{"compound": "CoSi (cobalt monosilicide)", "space_group": "P2_1/c", "method": "DFT-PBEsol", "theoretical band gap [eV]": 0.00}
{"compound": "RuWN", "space_group": "C2/m", "method": "DFT (r2SCAN)", "theoretical band gap [eV]": 0.00}
{"compound": "ZnPtBa", "space_group": "P6_3/mmc", "system": "-1% strain applied along the [11-20] axis", "method": "OFR2", "theoretical band gap [eV]": 0.00}
{"compound": "TiW3", "space_group": "Pmm2", "method": "hybrid DFT (HSE06)", "theoretical band gap [eV]": 0.00}
{"compound": "Al3PAsSb", "space_group": "Cm", "method": "hybrid DFT (HSE06)", "theoretical band gap [eV]": 1.49}
{"compound": "InAlN2", "space_group": "P-4m2", "experimental value": "Al0.5In0.5N (alloy, wurtzite, P63mc): optical gap 2.56 eV (film, sputtered on sapphire, degenerate n-type 10^20-10^21 cm-3, Burstein-Moss shifted)", "method": "hybrid DFT (HSE06)", "theoretical band gap [eV]": 2.25}
{"compound": "NbHf2Si", "space_group": "P4/mmm", "method": "DFT (r2SCAN)", "theoretical band gap [eV]": 0.00}
{"compound": "SnCu2Ni", "space_group": "Amm2", "system": "in the AgCu2Sn lattice", "method": "hybrid DFT (HSE06)", "theoretical band gap [eV]": 0.00}
{"compound": "CdPtV6", "space_group": "Pm-3", "method": "WC", "theoretical band gap [eV]": 0.00}
{"compound": "SnGe2Pb5", "space_group": "R3m", "method": "SCAN+rVV10", "theoretical band gap [eV]": 0.00}
{"compound": "Sn2Pb2Ca3SrO12", "space_group": "P1", "method": "DFT-PBEsol", "theoretical band gap [eV]": 1.51}
{"compound": "Li2CN2", "space_group": "R-3m", "method": "hybrid DFT (HSE06)", "theoretical band gap [eV]": 5.23}
{"compound": "Ba2Sr2AsSbI2", "space_group": "P2/m", "method": "r2SCAN+D3(BJ)-ATM", "theoretical band gap [eV]": 1.22}
{"compound": "NaLuS2 (sodium lutetium sulfide)", "space_group": "R-3m", "system": "biaxially strained by -3% in the (0001) plane", "method": "DFT-PBEsol", "theoretical band gap [eV]": 1.75}
{"compound": "A15 Mo3Ge", "experimental value": "band gap 0 eV (A15, a metal, no gap)", "method": "rMS-RPBEl", "theoretical band gap [eV]": 0.00}
{"compound": "WMoRu3Ag3", "space_group": "Amm2", "system": "on the lattice of WMoRu3Ir3", "method": "hybrid DFT (HSE06)", "theoretical band gap [eV]": 0.00}
{"compound": "GaAlY6CN", "space_group": "F-43m", "method": "hybrid DFT (HSE06)", "theoretical band gap [eV]": 0.00}
{"compound": "MgHf5", "space_group": "P4/mmm", "method": "TM", "theoretical band gap [eV]": 0.00}
{"compound": "delafossite silver aluminate", "space_group": "R-3m", "system": "biaxially strained by +1.5% in the (10-10) plane, cell otherwise fixed", "experimental value": "unstrained AgAlO2 (R-3m): optical gap 3.6 eV (powder, diffuse reflectance)", "method": "evGW0@PBEsol", "theoretical band gap [eV]": 2.49}
{"compound": "InZn3Zr2", "space_group": "Pmm2", "method": "hybrid DFT (HSE06)", "theoretical band gap [eV]": 0.00}
{"compound": "LuAuO2", "space_group": "P63/mmc", "method": "r2SCAN+D3(BJ)", "theoretical band gap [eV]": 2.75}
{"compound": "Ga5AlP2As4", "space_group": "R3", "system": "+3.6% uniaxial strain along [1-100]", "method": "DFT-PBEsol", "theoretical band gap [eV]": 0.52}
{"compound": "BiCuS2", "space_group": "R-3m", "experimental value": "BiCuS2 (Pnma): band gap 1.65 eV (approximate value)", "method": "HISS", "theoretical band gap [eV]": 1.82}
{"compound": "Al2Ti", "space_group": "Cmcm", "method": "DFT (LDA)", "theoretical band gap [eV]": 0.00}
{"compound": "Ge7S2Se2Te3", "space_group": "R-3m", "method": "hybrid DFT (HSE06)", "theoretical band gap [eV]": 0.45}
{"compound": "RuLiF6", "space_group": "P312", "method": "r2SCAN-L", "theoretical band gap [eV]": 1.38}
{"compound": "Li2Rb2SSe", "space_group": "P4mm", "system": "in the K2Li2SSe lattice", "method": "CAM-B3LYP", "theoretical band gap [eV]": 6.75}
{"compound": "GaAlPdRu", "space_group": "Pmmm", "method": "DFT (LDA)", "theoretical band gap [eV]": 0.00}
{"compound": "Pb5S4Te", "space_group": "R-3m", "system": "-2% biaxial strain in the (11-20) plane", "method": "WC", "theoretical band gap [eV]": 0.21}
{"compound": "Cd2Zn5O7", "space_group": "R3m", "method": "PBEsol0+SOC", "theoretical band gap [eV]": 1.64}
{"compound": "SnCa6O8", "space_group": "Fm-3m", "method": "DFT (r2SCAN)", "theoretical band gap [eV]": 3.89}
{"compound": "LaNaGeO4", "space_group": "P4/nmm", "system": "in the NaLaHfO4 lattice", "method": "hybrid DFT (HSE06)", "theoretical band gap [eV]": 2.34}